HSE06 gives PbBiO2Br (space group #107) a calculated Eg^dir of 2.95 eV. As measured, PbBiO2Br (alloy, I4/mmm) has a band gap of 2.47 eV (optical absorption edge).
r2SCAN predicts that Zr4Al5 (space group #139) has an average volume per atom of 19.0 Å3/atom.
r2SCAN+U gives Mo2O3 (space group #167) an average volume per atom of 12.0 Å3/atom.
HSE06 with spin-orbit coupling gives KLiGeF6 (space group P312) a calculated band gap of 8.92 eV.
r2SCAN+rVV10 predicts that NaTaN2 (space group R-3m) has a compression modulus of 151 GPa.
r2SCAN predicts that BaCa5O6 (space group #12) has a mass density of 3.99 g cm⁻³, a formation energy ΔEcp relative to the most competing phases of 72 meV atom⁻¹ and a cohesive energy of 5.53 eV/atom.
Boltzmann equation in r2SCAN+rVV10, with Se's mass set to 32.1 predicts that As2OSe2 (space group P-1) (temperature: 300, mass of: Se, mass: 32.1) has a r2SCAN Boltzmann-transport lattice thermal conductivity κ_lat at 300 K, averaged over x, y and z, with the mass of one element artificially changed of 1.58 W/(m·K), a lattice thermal conductivity along the most conductive direction at 300 K (BTE, r2SCAN, atomic mass of one element changed) of 2.34 W/(m·K), a lattice thermal conductivity along the least conductive direction at 300 K (BTE, r2SCAN, one element's atomic mass modified) of 0.93 W/(m·K), a lattice thermal conductivity anisotropy κ_max/κ_min at 300 K with one element's mass changed (BTE, r2SCAN) of 2.50, an orientationally averaged lattice thermal conductivity κl at 300 K with monoisotopic elements and mass substitution on one species (Peierls–Boltzmann equation, r2SCAN) of 1.59 W/(m·K) and a mean fractional linewidth ⟨Γ/ω⟩ at T = 300 K from the phonon BTE (r2SCAN, one element assigned a different mass) of 2.40 %.
r2SCAN+rVV10 predicts that the wurtzite LaN (21-30) surface has a surface formation energy of 1.00 J/m².